First-principles data

According to PET-OMAD-S (machine-learned potential), Zn2CdO3 (I-4m2) has an elastic tensor component C44 of 39.50 GPa, a Hill-averaged Poisson ratio of 0.396, an isotropic aggregate VP of 5.208 km s⁻¹, an aggregate shear-wave velocity VS of 2.158 km s⁻¹ and a ΘD (elastic) of 308.4 K.
At the PET-OMAD-S (machine-learned potential) level, Cu2LuSi2 (I4/mmm) shows an elastic tensor component C44 of 68.14 GPa, a Hill-averaged Poisson ratio of 0.287, an isotropic aggregate VP of 4.951 km s⁻¹, an aggregate shear-wave velocity VS of 2.704 km s⁻¹ and a ΘD (elastic) of 365.5 K. As measured, it has a Debye temperature of 376 K (polycrystal, calorimetric, from low-temperature T^3 term, low-temperature specific heat).
According to PET-OMAD-S (machine-learned potential), PtK2C2 (P-3m1) has an elastic tensor component C44 of 5.98 GPa and a Hill-averaged Poisson ratio of 0.303.
According to PET-OMAD-S (machine-learned potential), B4 magnesium monosulfide has an elastic tensor component C44 of 16.11 GPa, a Hill-averaged Poisson ratio of 0.373, an isotropic aggregate VP of 6.057 km s⁻¹, an aggregate shear-wave velocity VS of 2.724 km s⁻¹ and a ΘD (elastic) of 323.9 K.
At the WC level, NiHfGe (F-43m) shows an elastic tensor component C44 of 91.60 GPa, a Hill-averaged Poisson ratio of 0.264, an isotropic aggregate VP of 5.128 km s⁻¹, an aggregate shear-wave velocity VS of 2.905 km s⁻¹ and a ΘD (elastic) of 379.4 K.
At the PET-OMAD-S (machine-learned potential) level, hexagonal lanthanum trichloride shows an elastic tensor component C44 of 14.68 GPa, a Hill-averaged Poisson ratio of 0.275, an isotropic aggregate VP of 3.396 km s⁻¹, an aggregate shear-wave velocity VS of 1.893 km s⁻¹ and a ΘD (elastic) of 208.4 K. As measured, it has a Debye temperature of 145 K (calorimetric).
At the DFT (PBEsol) level, boron nitride (F-43m) shows an elastic tensor component C44 of 459.8 GPa, a Hill-averaged Poisson ratio of 0.122, an empirical-model Hv of 58.89 GPa, an isotropic aggregate VP of 16.06 km s⁻¹, an aggregate shear-wave velocity VS of 10.54 km s⁻¹ and a ΘD (elastic) of 1905 K. Experiment gives BN (F-43m) a C44 of 480 GPa (cubic), a Poisson's ratio of 0.12 (cubic, polycrystal, 298 K), a Vickers hardness of 5000 kgf/mm² (cubic), a longitudinal speed of sound of 16365 m/s (cubic, polycrystal, sintered single-phase compact), a transverse speed of sound of 11200 m/s (zinc blende, orientational average, inelastic X-ray scattering) and a Debye temperature of 1700 K (zincblende).
According to DFT (PBEsol), calcium dichloride (Fm-3m) has an elastic tensor component C44 of 6.85 GPa, a Hill-averaged Poisson ratio of 0.346, an isotropic aggregate VP of 5.000 km s⁻¹, an aggregate shear-wave velocity VS of 2.424 km s⁻¹ and a ΘD (elastic) of 280.3 K.
According to PET-OMAD-S (machine-learned potential), Ga2NP (P-4m2) has an elastic tensor component C44 of 79.04 GPa, a Hill-averaged Poisson ratio of 0.261, an empirical-model Hv of 9.803 GPa, an isotropic aggregate VP of 6.346 km s⁻¹, an aggregate shear-wave velocity VS of 3.608 km s⁻¹ and a ΘD (elastic) of 480.5 K.
At the DFT (r2SCAN) level, CsCl-type MgSc shows an elastic tensor component C44 of 60.00 GPa, a Drude plasma energy ħω_p averaged over directions of 4.512 eV, an orientationally averaged ρλ figure of merit of 10.07 10⁻¹⁶ Ω m² and a Hill-averaged Poisson ratio of 0.237.
According to PET-OMAD-S (machine-learned potential), GaScN2 (P3m1) has an elastic tensor component C44 of 54.94 GPa, a Hill-averaged Poisson ratio of 0.329, an isotropic aggregate VP of 7.110 km s⁻¹, an aggregate shear-wave velocity VS of 3.587 km s⁻¹ and a ΘD (elastic) of 512.3 K.
According to PET-MAD-S 1.6 (machine-learned potential), Bi2Mg2Cd (P-3m1) has an elastic tensor component C44 of 7.16 GPa, a Hill-averaged Poisson ratio of 0.423, an isotropic aggregate VP of 2.763 km s⁻¹, an aggregate shear-wave velocity VS of 1.011 km s⁻¹ and a ΘD (elastic) of 111.8 K.
At the PET-OMAD-S (machine-learned potential) level, ZnCdO2 (R3m) shows an elastic tensor component C44 of 19.21 GPa, a Hill-averaged Poisson ratio of 0.398, an isotropic aggregate VP of 4.875 km s⁻¹, an aggregate shear-wave velocity VS of 2.010 km s⁻¹ and a ΘD (elastic) of 282.2 K.
At the DFT (PBEsol) level, rock-salt CaTe (Fm-3m) (at 0.5 GPa) shows an elastic tensor component C44 of 18.77 GPa, a Hill-averaged Poisson ratio of 0.245, an isotropic aggregate VP of 4.147 km s⁻¹, an aggregate shear-wave velocity VS of 2.411 km s⁻¹ and a ΘD (elastic) of 254.2 K.
At the PET-OMAD-S (machine-learned potential) level, Al2CuRu (P4/mmm) shows an elastic tensor component C44 of 102.0 GPa, a Hill-averaged Poisson ratio of 0.272, an isotropic aggregate VP of 6.261 km s⁻¹, an aggregate shear-wave velocity VS of 3.504 km s⁻¹ and a ΘD (elastic) of 494.0 K.
According to PET-MAD-S 1.6+D3(BJ) (machine-learned potential), HgMgS2 (P-4m2) has an elastic tensor component C44 of 24.17 GPa, a Hill-averaged Poisson ratio of 0.376, an isotropic aggregate VP of 3.999 km s⁻¹, an aggregate shear-wave velocity VS of 1.784 km s⁻¹ and a ΘD (elastic) of 207.9 K.
At the DFT (PBEsol) level, B2 AgMg (Pm-3m) (under an applied pressure of 10 GPa) shows an elastic tensor component C44 of 77.86 GPa, a Hill-averaged Poisson ratio of 0.334, an isotropic aggregate VP of 5.038 km s⁻¹, an aggregate shear-wave velocity VS of 2.515 km s⁻¹ and a ΘD (elastic) of 334.1 K. When AgMg (Pm-3m) is measured, the C44 is 47.5 GPa (at 300 K, by ultrasonic pulse-echo, on a single crystal).
According to PET-OMAD-S (machine-learned potential), tetragonal germanium(IV) oxide has an elastic tensor component C44 of 145.7 GPa, a Hill-averaged Poisson ratio of 0.259, an isotropic aggregate VP of 8.086 km s⁻¹, an aggregate shear-wave velocity VS of 4.609 km s⁻¹ and a ΘD (elastic) of 722.2 K. In the lab, it shows a C44 of 161.5 GPa (single crystal, ultrasonics), a Poisson's ratio of 0.26 (tetragonal), a longitudinal speed of sound of 8.56 km/s (rutile, 298 K), a transverse speed of sound of 4.9 km/s (rutile, 298 K) and a Debye temperature of 870 K (tetragonal).
At the optB88-vdW level, K2MgI4 (I4/mmm) shows an elastic tensor component C44 of -1.96 GPa.
According to vdW-DF-cx, L21 Zn2AgAu has an elastic tensor component C44 of 91.21 GPa and a Hill-averaged Poisson ratio of 0.377.
At the DFT (r2SCAN) level, B1 yttrium monosulphide shows an elastic tensor component C44 of 25.85 GPa, a Drude plasma energy ħω_p averaged over directions of 6.864 eV, an orientationally averaged ρλ figure of merit of 10.07 10⁻¹⁶ Ω m², a Hill-averaged Poisson ratio of 0.295, an isotropic aggregate VP of 5.856 km s⁻¹ and an aggregate shear-wave velocity VS of 3.157 km s⁻¹. As measured, it has a C44 of 30 GPa, a Poisson's ratio of 0.284 (single crystal, isotropic average of ultrasonic single-crystal elastic constants), a longitudinal speed of sound of 5794 m/s (NaCl type, polycrystal) and a transverse speed of sound of 3181 m/s (NaCl type, polycrystal).
At the Stillinger-Weber (force field) level, ZnHgSSe (R3m) shows an elastic tensor component C44 of 25.20 GPa, a Hill-averaged Poisson ratio of 0.334, an isotropic aggregate VP of 3.942 km s⁻¹, an aggregate shear-wave velocity VS of 1.966 km s⁻¹ and a ΘD (elastic) of 228.4 K.
According to MACE-MPA-0 (machine-learned potential), In2ScN3 (P-3m1) has an elastic tensor component C44 of 77.75 GPa, a Hill-averaged Poisson ratio of 0.258, an isotropic aggregate VP of 6.412 km s⁻¹, an aggregate shear-wave velocity VS of 3.663 km s⁻¹ and a ΘD (elastic) of 522.2 K.
At the DFT (r2SCAN) level, AgMo3 (Pm-3m) shows an elastic tensor component C44 of 159.6 GPa, a Hill-averaged Poisson ratio of 0.327, an isotropic aggregate VP of 5.855 km s⁻¹, an aggregate shear-wave velocity VS of 2.970 km s⁻¹ and a ΘD (elastic) of 395.9 K.